Calculated properties

HSE06+D3(BJ) predicts that CrIrSe (Cmcm) has a volume of 16.5 Å³ per atom.
r2SCAN predicts that Al3ZnNi4 (P4/mmm) has a volume of 11.7 Å³ per atom.
PBEsol predicts that magnesium boron nitride (P63/m) (3 GPa) has a volume of 9.9 Å³ per atom. In the lab, Mg3BN3 (P63/mmc) at ambient pressure shows a volume of 12.46 Å³/atom (diffraction).
HSE06 gives Hg2CdMgTe4 (Pm) a volume of 35.0 Å³ per atom.
mBEEF gives Sn2HfBa3O9 (P-3m1) a volume of 14.3 Å³ per atom.
PBEsol predicts that Al3Ir (Pm-3n) has a volume of 14.4 Å³ per atom.
MS0 predicts that CrAu5 (Pmmm) has a volume of 16.5 Å³ per atom.
r²SCAN+SOC predicts that GaAg3Ca (I4mm) has a volume of 20.9 Å³ per atom.